Computed values

## Rb2GeCl4 (C2/m), using the Rb2SnCl4 cell parameters
r2SCAN meta-GGA results
⟨d_NN⟩: 2.902 angstrom
average distance from the Ge site to its 6 nearest neighbors: 2.747 angstrom

## Pb3MgS4 (P4/mmm), +2% biaxial strain in the (001) plane
SCAN results
hole eff. mass (directional harmonic avg.): 0.154 m₀
total energy per atom referenced to zero strain: 8.047 meV/atom
mean biaxial stress (tension positive): 2.507 GPa

## Ni7PdPtMn3 (Pmmm), 3 GPa
WC results
net spin moment: 1.19 μ_B/atom

## PtVS3Se (P3m1), ferromagnetically ordered
rev-vdW-DF2 results
average DOS within approximately ±0.4 eV of the Fermi level: 0.451 states/eV per atom
spin polarization near the Fermi level: 55.42 %
maximum spin magnetic moment on a single atom: 1.103 μ_B

## SnCdCu2S2Se2 (P1), P1-ordered, unlike-pair fraction 50%
r2SCAN meta-GGA results
mass density: 5.277 g/cc
⟨d_NN⟩: 2.387 angstrom
lattice parameter a: 6.972 angstrom
b: 6.978 angstrom
c: 7.980 angstrom

## Sc3CoRh2Pt6 (C2/m), -3.6% biaxial strain in the (001) plane, other dimensions held
BEEF-vdW results
average DOS within approximately ±0.4 eV of the Fermi level: 0.795 states/eV per atom
spin polarization near the Fermi level: -14.35 %
maximum spin magnetic moment on a single atom: 1.424 μ_B

## Mg2Ge3 (C2/m)
HSE06 hybrid DFT results
remark: doubtful
average DOS within approximately ±0.2 eV of the Fermi level: 0.294 states/eV per atom

## tin ditelluride (R-3m), 2 GPa
HSE06+D3(BJ) results
theoretical energy gap: 0.00 eV

## MoNb3Hf2N6 (Amm2)
MS-PBEl results
average DOS within approximately ±0.4 eV of the Fermi level: 0.329 states/eV per atom

## hafnium oxide (P42/nmc), [110] axis strained uniaxially by -0.8%
HSE06 hybrid DFT results
lattice parameter a: 3.545 angstrom
c: 5.158 angstrom
mass density: 10.78 g/cc
⟨d_NN⟩: 2.050 angstrom
minimum first-shell distance around O: 2.050 angstrom
longest O–X distance (X = first-shell neighbor): 2.579 angstrom
experiment: unstrained HfO2 (phase not stated): density = 10.108 g/cm³ (X-ray diffraction)

## WLaMg2O6 (R3)
SevenNet-0 (machine-learned potential) results
lowest zone-center optical phonon frequency (negative if imaginary): -295.8 cm^-1

## In5N2P2Sb (R3m)
r2SCAN meta-GGA results
volume per atom: 23.0 Å³/atom

## SnFeLaPbO6 (Pc)
PET-OMat-S (machine-learned potential) results
remark: not the ground state
lowest zone-center optical phonon frequency (negative if imaginary): 50.28 cm^-1

## Ir8AgAu (P2/m)
PET-OMat-S (machine-learned potential) results
E_f: 0.13 eV per atom

## Zn2Cd2MgO5 (Cm)
AM05 results
E_f: -1.49 eV per atom

## ZnCr5V6 (Immm)
r2SCAN meta-GGA results
average DOS within approximately ±0.4 eV of the Fermi level: 0.904 states/eV per atom

## Ga4Pb4GeS12 (P-421c), biaxial ε_∥ = +3.6%, (001) plane
TASK results
theoretical min. direct gap: 3.698 eV
experiment: unstrained Ga4Pb4GeS12 (P-421c): band gap = 2.35 eV (optical spectrum)

## lead iron tantalate (Pmm2), [001] axis strained uniaxially by +2%
LDA+U results
remark: not the ground state
net spin moment: 0.50 μ_B/atom

## TlCdCrF6 (P312)
HSE06 hybrid DFT results
theoretical energy gap: 4.92 eV

## SbGaO3 (P4mm)
r2SCAN+D3(BJ) results
E_f: -1.67 eV per atom

## BiZnCsBr6 (P-31c)
DD-RSH-CAM results
theoretical min. direct gap: 5.624 eV

## Ta3W5 (R32)
MACE-MPA-0 (machine-learned potential) results
E_f: 0.03 eV per atom

## GeTiO3 (I4/m)
HSE06 hybrid DFT results
theoretical min. direct gap: 2.768 eV

## Pd3CoFe2 (P2/m)
DFT-LDA results
volume per atom: 12.6 Å³/atom